| crystal | symmetry | theory | remark | result | lab value |
|---|---|---|---|---|---|
| LuAgCdTe3 | R3m | r²SCAN+rVV10 | - | E_form -0.80 eV per atom | - |
| Hg4NaF5 | Pmn21 | r2SCAN | - | cell volume per atom 17.2 A^3/atom | - |
| LaSrO2Cl | Cmcm | r²SCAN+D3 | - | E_form -3.29 eV per atom | - |
| FeCoS4 | P21/c | mTASK | - | theoretical electronic band gap from the modified TASK (mTASK) functional 0.00 eV | - |
| CsBe2BO3F2 | R32 | HSE06 | - | theoretical smallest valence-to-conduction band separation at the same k-point 8.01 eV | optical gap 8.23 eV (UV absorption edge) |
| AlRu3Y2 | P63/mmc | PBEsol | the magnetic order is undecided | magnetic moment per atom 0.19 μB per atom | - |
| HgUSe | I4/mmm | PBE | - | E_form -0.57 eV per atom | - |
| YTh2As3 | I4/mmm | r2SCAN | - | magnetic moment per atom 0.00 μB per atom | - |